Calculated properties

Crystal  Symmetry  Case  Functional  Remark  Result  experimental value
rhombohedral HgCd6Te7  R3m, rhombohedral  -3% [0001] uniaxial strain  DFT (PBE)  -  mean transverse strain 0.858 %  -
Hf3Zr2C2N3  R3m  -0.8% biaxial strain in the (0001) plane  DFT (PBE)  -  lattice constant a 3.234 Å; lattice constant c 40.09 Å; density 10.76 g/cm³; mean distance to the nearest neighbour 2.274 Å; shortest distance from N to its first shell of neighbours 2.242 Å; longest distance from N to its first shell of neighbours 2.364 Å  -
trigonal Sn2MgO3  P3m1, trigonal  -  revTPSS  doubtful: the gap is so narrow that the bands may be inverted  hole mass (harmonic mean over directions) 1.534 m_e  -
magnesium diiodide  -  atomically thin sheet  DFT (PBEsol)  -  mean electron mass 0.38 electron masses  -
monoclinic SnMnNa2Te4  Cm, monoclinic  -  DFT (PBE)  -  lattice constant a 15.62 Å; lattice constant b 4.205 Å; lattice constant c 7.287 Å; density 5.111 g/cm³; mean distance to the nearest neighbour 2.948 Å; β of the conventional cell 97.82 °  -
monoclinic Cu3Ni  C2/m, monoclinic  biaxial ε∥ = +0.75%, (001) plane  MACE-MPA-0 (machine-learned potential)  -  energy relative to the unstrained cell 0.670 meV/atom; mean in-plane stress, positive in tension 1.214 GPa  -
tetragonal Ni4Cr4Nb5Ge  I4/mcm, tetragonal  -  DFT (PBE)  -  volume 14.0 Å³ per atom  -
orthorhombic ordered BaCo2P1.5As0.5  Amm2, orthorhombic  -  DFT (PBE)  -  lattice constant a 5.418 Å; lattice constant b 5.409 Å; lattice constant c 12.55 Å  -
Au  Fm-3m  +1.6% uniaxial strain along [001]  DFT (PBE)  -  volume 18.2 Å³ per atom  unstrained Au (Fm-3m): volume = 16.96 Å³/atom (diffraction)
In2Ga3YN6  P3m1  -  PET-OMAD-S (machine-learned potential)  -  lowest optical phonon at the zone centre (negative if imaginary) 28.92 cm⁻¹  -
rock-salt CaS  Fm-3m  -0.75% biaxial strain in the (001) plane  GW (G0W0@LDA)  -  calculated smallest direct gap 5.056 eV  unstrained CaS (NaCl type, Fm-3m): smallest direct gap = 5.34 eV (single crystal, 2 K, direct gap at X point)
trigonal ordered Sn1.5Ge0.5C  P3m1, trigonal  -  rev-vdW-DF2  -  volume 20.0 Å³ per atom  -
TaZrC2  P4/nmm  -  SevenNet-l3i5 (machine-learned potential)  -  energy of formation -0.76 eV per atom  -
monoclinic GaAgCl2Br2  C2/m, monoclinic  -  DFT-LDA  -  volume 23.0 Å³ per atom  -
cubic perovskite silver tantalate  -  -  DFT-LDA  without LO-TO splitting  top optical phonon 598 cm⁻¹  -
cubic Co3N4  Fd-3m, cubic  -  DFT (PBEsol)  -  density 6.500 g/cm³; mean distance to the nearest neighbour 1.812 Å; lattice constant a 7.807 Å; mean distance from the N site to its 4 nearest neighbours 1.872 Å  -
cubic strontium titanium oxide  -  -  GW (G0W0@PBE)  -  calculated smallest direct gap 3.716 eV  smallest direct gap = 3.75 eV (cubic perovskite, Γ-Γ)
rhombohedral TiMg2GeO6  R3, rhombohedral  biaxial ε∥ = +1%, (0001) plane  MACE-MPA-0 (machine-learned potential)  -  volume 10.5 Å³ per atom  -
rhombohedral InTlCd4Sr2  R-3m, rhombohedral  -  LAK  -  density of states within about 0.2 eV of the Fermi level 0.328 states/eV per atom  -
trigonal CuSbPI  P3m1, trigonal  -  MACE-MPA-0+D3(BJ) (machine-learned potential)  -  elastic constant C11 44.85 GPa; elastic constant C12 32.64 GPa; elastic constant C13 9.89 GPa; elastic constant C33 39.31 GPa; elastic constant C44 2.46 GPa  -
B2 RuAl  -  -2% [111] uniaxial strain  SevenNet-l3i5 (machine-learned potential)  without LO-TO splitting  top optical phonon 278 cm⁻¹  -
trigonal B3PAsSb  P3m1, trigonal  -  PBE0@PBE  -  calculated smallest direct gap 2.895 eV  -
orthorhombic Si3Ge2Sn  Imm2, orthorhombic  +1% biaxial strain in (001), no Poisson relaxation  DFT (PBE)  -  calculated smallest direct gap 0.170 eV  -
trigonal ordered WS0.75Se1.25  P3m1, trigonal  +2% biaxial strain in (0001), no Poisson relaxation  DFT-LDA  -  mean electron mass 0.40 electron masses  -
tetragonal Co11Ti5  P4mm, tetragonal  biaxial ε∥ = +1.6%, (100) plane  AM05  -  net moment 0.34 μB per atom  -
rhombohedral LuLaS2Cl2  R3m, rhombohedral  pressure: 6 GPa  DFT (PBE)  -  volume 22.9 Å³ per atom  -
orthorhombic Bi2PbBa2  Cmc21, orthorhombic  -  DFT (PBEsol)  -  volume 40.0 Å³ per atom  -
NaAgO  I4/mmm  +1% uniaxial strain along [001]  DFT (PBE)  -  lowest optical phonon at the zone centre (negative if imaginary) 54.50 cm⁻¹; mean electronic relative permittivity 4.440; long-wavelength refractive index (mean over directions) 2.107  -
rhombohedral Co3RuSi4  R3, rhombohedral  +4.5% biaxial strain in (10-10), no Poisson relaxation  MACE-MPA-0 (machine-learned potential)  -  energy relative to the unstrained cell 64.33 meV/atom; mean in-plane stress, positive in tension 17.15 GPa  -
monoclinic chromous bromide  C2/m, monoclinic  pressure: 1.5 GPa  DFT-LDA  not the ground state; doubtful: it relaxed to a cell whose proportions differ from the given one's by over 8%  volume 22.5 Å³ per atom  -
monoclinic Sb2RuAlO6  C2/m, monoclinic  pressure: 12 GPa  MS2  -  density of states within about 0.2 eV of the Fermi level 0.227 states/eV per atom; spin polarisation near the Fermi level -47.45 %  -
tetragonal IrSrBaO4  I4mm, tetragonal  under +3% shear between [110] and [001]  DFT (PBEsol)  -  mean distance to the nearest neighbour 2.152 Å; shortest distance from Ba to its first shell of neighbours 2.506 Å; longest distance from Ba to its first shell of neighbours 2.866 Å  -